DFT results

- Mg4 Na4 P1 Sb3 (Cm, no. 8), neutral Sb on the P site, supercell of 48 atoms: PBE computed largest eigenvalue gap in the neighborhood of the Fermi level 0.590 eV, computed energy of the lowest unoccupied state relative to the highest occupied state 0.590 eV
- Se1 Zn1: HSE06@PBE computed largest eigenvalue gap in the neighborhood of the Fermi level 2.385 eV, computed energy of the lowest unoccupied state relative to the highest occupied state 2.385 eV [expt.: band gap = 2.67 eV (zincblende)]
- La3 O6 Sc1 (R3, no. 146): PBE computed largest eigenvalue gap in the neighborhood of the Fermi level 3.720 eV, computed energy of the lowest unoccupied state relative to the highest occupied state 3.720 eV
- hexagonal perovskite CsMgCl3: HSE03 computed largest eigenvalue gap in the neighborhood of the Fermi level 6.211 eV, computed energy of the lowest unoccupied state relative to the highest occupied state 6.211 eV [expt.: band gap = 8.5 eV]
- ZnSnO3 (P2/c): HSEsol computed largest eigenvalue gap in the neighborhood of the Fermi level 0.637 eV, computed energy of the lowest unoccupied state relative to the highest occupied state 0.637 eV [expt.: ZnSnO3 (R-3): optical gap = 3.7 eV (at an unstated temperature, by optical absorption)]
- Y2Sc3AlN6 (Cm), neutral N vacancy (next to 1 Sc and 4 Y), 36-atom cell: PBE computed largest eigenvalue gap in the neighborhood of the Fermi level 0.374 eV, computed energy of the lowest unoccupied state relative to the highest occupied state 0.000 eV
- Ba2 Cs1 I2 P1 (P-6m2, no. 187), substitutional Te impurity at the I site, sublattice concentration 1/8: r2SCAN computed largest eigenvalue gap in the neighborhood of the Fermi level 1.612 eV, computed energy of the lowest unoccupied state relative to the highest occupied state 0.000 eV
- Ge1 N8 Si2 Sn3 (Pm, no. 6): PBEsol computed largest eigenvalue gap in the neighborhood of the Fermi level 1.161 eV, computed energy of the lowest unoccupied state relative to the highest occupied state 1.161 eV
- CdF2 (I4/mmm), under -1.2% of biaxial strain in the (001) plane: LDA computed largest eigenvalue gap in the neighborhood of the Fermi level 2.822 eV, computed energy of the lowest unoccupied state relative to the highest occupied state 2.822 eV [expt.: unstrained CdF2 (cubic fluorite, Fm-3m): band gap = 8.0 eV]
- K3 Nb1 O9 Ta2 (P4/mmm, no. 123), neutral O-site vacancy (site 1 of 4), supercell of 30 atoms: r2SCAN computed largest eigenvalue gap in the neighborhood of the Fermi level 1.964 eV, computed energy of the lowest unoccupied state relative to the highest occupied state 0.000 eV
- Bi2 Ge1 Te4, neutral Te-site vacancy (next to 3 Bi and 3 Ge) in a sheet, in-plane strain ε_xx = ε_yy = +3%, 28 atoms per cell: HSE06@PBE (remark: doubtful: the step to a band edge, which was taken from another method's bands, may not hold here) computed largest eigenvalue gap in the neighborhood of the Fermi level 0.466 eV, computed energy of the lowest unoccupied state relative to the highest occupied state 0.466 eV
- Cd3 Mg3 Se1 Te5 (P3m1, no. 156), substitutional In impurity at the Cd site (site 2 of 3), 16.7% In-doped: PBE computed largest eigenvalue gap in the neighborhood of the Fermi level 0.452 eV, computed energy of the lowest unoccupied state relative to the highest occupied state 0.000 eV
- Ge3 N4 (I-43d, no. 220), substitutional C impurity at the N site, sublattice concentration 1/16: PBE+D3(BJ) computed largest eigenvalue gap in the neighborhood of the Fermi level 0.833 eV, computed energy of the lowest unoccupied state relative to the highest occupied state 0.833 eV
- B1 Ga1 N2 (P3m1, no. 156): LDA computed largest eigenvalue gap in the neighborhood of the Fermi level 3.035 eV, computed energy of the lowest unoccupied state relative to the highest occupied state 3.035 eV
- Ga1 N1, neutral native N interstitial, supercell of 36 atoms: PBE+D3(BJ) computed largest eigenvalue gap in the neighborhood of the Fermi level 0.469 eV, computed energy of the lowest unoccupied state relative to the highest occupied state 0.000 eV [expt.: undoped Ga1 N1 (wurtzite, P63mc): band gap = 3.4 eV (at Γ)]
- Al3P2As (C222), neutral As-on-Al antisite (next to 2 As and 2 P), 24-atom cell: HSE06 computed largest eigenvalue gap in the neighborhood of the Fermi level 0.648 eV, computed energy of the lowest unoccupied state relative to the highest occupied state 0.000 eV, cell spin magnetic moment 0.000 Bohr magnetons, maximum site-projected spin moment 0.000 Bohr magnetons